{"formula": "delta-niobium mononitride", "lab value": "density 8.41 g/cm³ (fcc, from lattice parameter), a = 4.39 Å (cubic, 298 K)", "xc": "DFT (PBE)", "calculated density [g/cc]": 8.229, "mean NN distance [Å]": 2.210, "lattice constant a [Å]": 4.419, "shortest interatomic distance involving Nb [Å]": 2.210}
{"formula": "SnSi3C4", "sg": "Amm2", "case": "+1.6% uniaxial strain along [100], other dimensions held", "xc": "DFT (PBEsol)", "mean NN distance [Å]": 1.922, "shortest bond length from Sn to its first coordination sphere [Å]": 2.084, "distance from Sn to its farthest first-shell neighbor [Å]": 2.115}
{"formula": "ordered Ge0.5Sn2.5N4", "sg": "F-43m", "case": "+3% uniaxial strain along [001], other dimensions held", "xc": "r2SCAN meta-GGA", "strain energy [meV/atom]": 9.766, "stress along the uniaxial loading direction (positive for tension) [GPa]": 8.440}
{"formula": "SnSi3CGe3", "sg": "Cm", "case": "-0.75% biaxial strain in the (010) plane", "xc": "DFT-LDA", "near-Fermi-level density of states (DOS, window half-width ≈ 0.2 eV) [states/eV per atom]": 0.177}
{"formula": "Pt2NbTe6", "sg": "C2/m", "xc": "PET-OMat-S (machine-learned potential)", "ΔEf [eV atom⁻¹]": -0.33}
{"formula": "ordered Zr0.75Ti0.25O2", "sg": "I-42m", "xc": "DFT (PBE)", "reciprocal of the direction-averaged inverse hole effective mass [mₑ]": 1.695}
{"formula": "lutetium scandate", "sg": "P3m1", "xc": "DFT (PBEsol)", "average volume per atom [Å3/atom]": 11.7}
{"formula": "Th2Sb2SeO", "sg": "P21/m", "case": "at 3 GPa", "xc": "PET-OMat-S (machine-learned potential)", "average volume per atom [Å3/atom]": 24.9}
{"formula": "BeLa3PS4", "sg": "P-43m", "case": "+2% biaxial strain in the (001) plane", "xc": "GW (G0W0@PBE)", "computed lowest direct band-gap energy E_dir [eV]": 2.139}
{"formula": "BaPbTi2O6", "sg": "Cm", "xc": "HSE06 hybrid DFT", "computed VBM–CBM gap [eV]": 3.57}
{"formula": "ordered NiS0.5Se0.5", "sg": "P4mm", "xc": "rev-vdW-DF2", "compression modulus [GPa]": 37}
{"formula": "Al2GaInN4", "sg": "P3m1", "case": "-1% biaxial strain in the (0001) plane", "xc": "DFT (PBE)", "computed VBM–CBM gap [eV]": 1.15}
{"formula": "germanium(IV) sulfide", "sg": "Ibam", "case": "-2.4% biaxial strain in the (001) plane", "xc": "r2SCAN+D3(BJ)", "effective mass of electrons [mₑ]": 0.58}
{"formula": "Ge3Hf3N8", "sg": "Pm", "xc": "r2SCAN meta-GGA", "computed VBM–CBM gap [eV]": 1.75}
{"formula": "HfSSe", "case": "isolated sheet, on the lattice of PtSSe", "xc": "DFT-LDA", "computed lowest direct band-gap energy E_dir [eV]": 1.421}
{"formula": "silicon dioxide", "sg": "C2/c", "lab value": "SiO2 (P3121): volume 12.56 Å³/atom (diffraction)", "xc": "DFT (PBEsol)", "average volume per atom [Å3/atom]": 15.2}
{"formula": "Sb2TaVO8", "sg": "P-1", "xc": "PBE+U", "average volume per atom [Å3/atom]": 14.3}
{"formula": "GeSb4S4", "sg": "P-3m1", "xc": "DFT (PBEsol)", "computed VBM–CBM gap [eV]": 0.00}
{"formula": "CuAuSn8", "sg": "C222", "xc": "DFT (PBEsol)", "average volume per atom [Å3/atom]": 24.5}
{"formula": "Ge4NF4Cl", "sg": "Cm", "xc": "HSE06@PBE", "computed lowest direct band-gap energy E_dir [eV]": 3.559}
{"formula": "magnesium sulphide", "sg": "P63mc", "case": "-2.25% biaxial strain in the (11-20) plane", "lab value": "unstrained MgS (rock salt, Fm-3m): static permittivity 11", "xc": "r2SCAN+D3(BJ)-ATM", "εs": 6.2}
{"formula": "M'-yttrium tantalate", "sg": "P2/c", "case": "+2.4% biaxial strain in the (010) plane", "lab value": "unstrained YTaO4 (C2/c): optical gap 5.0 eV (single crystal, absorption edge from Tauc plots of polarized transmittance)", "xc": "HSE06@PBE", "computed lowest direct band-gap energy E_dir [eV]": 6.296}
{"formula": "Zn2HgCd3Se6", "sg": "P3m1", "case": "+1.5% biaxial strain in the (0001) plane", "xc": "HSE06@PBE", "computed lowest direct band-gap energy E_dir [eV]": 0.925}
{"formula": "NaCl-type cadmium(II) sulfide", "case": "+3% biaxial strain in the (001) plane", "xc": "DFT (PBEsol)", "lowest optical phonon frequency at Γ (imaginary shown as negative) [cm-1]": 70.26}